Within GGA-PBE, LaPd2Ga3 (P6/mmm) is found to have a formation energy of -0.8 eV per atom.

Pb2NbSnO6 (P4/mmm, No. 123) was studied in GGA-PBEsol, where its average volume per atom equals 14 Å³ per atom.

Within GGA-PBE, anti-CdI2-type Ti2O (P-3m1) (-4.5% biaxial strain in the (0001) plane, other dimensions held) (remark: without LO-TO splitting) is found to have a maximum zone-center phonon frequency (no LO-TO splitting) of 549 cm⁻¹.

Within PET-MAD-S 1.6 (machine-learned potential), Rb2LiRhF6 (P-3m1, No. 164) is found to have a formation energy of -2.7 eV per atom.

ScGe2SbTe5 (P3m1, No. 156) was studied in HSE, where its computed Eg equals 0.6 eV.

Within LDA, CaMnSSe (R3m, No. 160) (remark: not the ground state; doubtful: it includes the strain energy of another functional's geometry) is found to have a formation energy of -1.1 eV per atom.

Within r²SCAN, 2H-TaS2 is found to have a density of electronic states g(E) within roughly 0.2 eV on either side of the Fermi level of 0.723 states/eV per atom.

Within GGA-PBEsol, Ru4Ge3Si (R3, No. 146) (-2% (0001) biaxial strain) is found to have a strain energy per atom of 15.69 meV per atom and an average in-plane stress (tensile positive) of -8.927 GPa.

Within AM05, Ba2ZrNbO6 (P4/mmm, No. 123) is found to have a density of electronic states g(E) within roughly 0.2 eV on either side of the Fermi level of 0.226 states/eV per atom.

ScBN2 (R3m) was studied in LDA, where its formation energy equals -1.3 eV per atom.

Within r²SCAN, zinc-blende CdS is found to have an average volume per atom of 25 Å³ per atom. As measured, it has a volume of 24.81 Å³/atom (diffraction).

Within optB88-vdW, SnPbZrNbO6 (Imm2) is found to have a density of electronic states g(E) within roughly 0.2 eV on either side of the Fermi level of 0.252 states/eV per atom.

Sr3MnPtO6 (R-3c, No. 167) was studied in PBE+U, where its a-axis length equals 9.747 angstrom and its c-axis lattice parameter equals 11.44 angstrom.

Li4Cd2SnGeS8 (Pm, No. 6) (under an applied pressure of 0.5 GPa) was studied in r²SCAN, where its average volume per atom equals 22 Å³ per atom.

SnO (Pmn21, No. 31) was studied in GGA-PBE, where its effective mass of electrons equals 0.33 mₑ.

Within GGA-PBE, InBNP (P3m1) is found to have an average volume per atom of 14 Å³ per atom.